## PtNi2 (P2/m), ε_biax = +1.5% in the (001) plane, all other strains zero
PET-OMat-S (machine-learned potential) results
strain-induced change in total energy: 8.377 meV per atom
average in-plane stress (tensile positive): 6.805 GPa

## LiCuF2 (P4/mmm)
PBEsol+D3(BJ) results
remark: doubtful: it relaxed to a cell whose proportions differ from the given one's by over 8%
cell volume per atom: 10.0 Å³/atom

## cubic SrRuO3
DFT (PBEsol) results
density of states N(E) averaged over approximately EF ± 0.2 eV: 0.609 states/eV per atom
spin polarization near EF: 9.66 %
max. atomic spin moment ms: 0.925 Bohr magnetons
measured: SrRuO3 (perovskite, Pnma): ordered moment = 1.4 μB (for Ru, neutron diffraction)

## ordered Hf0.5Ti0.5O2 (P2_1/m)
DFT (PBE) results
cell volume per atom: 10.8 Å³/atom

## TiMoS3Se (P3m1), -1.5% uniaxial strain along [11-20], other dimensions held
PBE+D3(BJ) results
average distance from each atom to its closest neighbor: 2.418 Å
smallest first-neighbour distance of selenium: 2.535 Å
d_max from Se to its first coordination shell: 2.546 Å

## δ2-MoN, uniaxially strained by -1.5% along [0001]
DFT (PBE) results
mean transverse strain ε_trans: 0.432 %

## FeCu (R-3m)
DFT (PBEsol) results
net magnetic moment μ: 1.16 Bohr magnetons per atom
measured: FeCu (alloy, Fm-3m): saturation moment per atom = 1.162 μB (0 K, saturation magnetization)

## Ni2InSb (P4/mmm)
PET-OMat-S (machine-learned potential) results
remark: without LO-TO splitting
highest-frequency Γ mode without LO–TO splitting: 166 cm^-1

## Sr6Ru2ZnO12 (C2/m), under biaxial strain of +0.75% in the (001) plane
DFT (PBE) results
d_max from Zn to its first coordination shell: 2.100 Å
ε⊥ (normal to the (001) plane): -0.606 %

## LiYF2I2 (R3m)
PBE+D3(BJ) results
remark: without LO-TO splitting
highest-frequency Γ mode without LO–TO splitting: 557 cm^-1

## Bi2Te3, two-dimensional (2D) nanosheet
DFT (PBE) results
wavenumber of the lowest-lying optical phonon at the Brillouin zone centre (negative if imaginary): 35.49 cm^-1

## HLuO2 (Pa-3)
DFT (PBEsol) results
crystal density: 8.650 g/cc
average distance from each atom to its closest neighbor: 1.474 Å
lattice constant a: 5.425 Å
mean distance between the lutetium site and the 6 closest atoms: 2.242 Å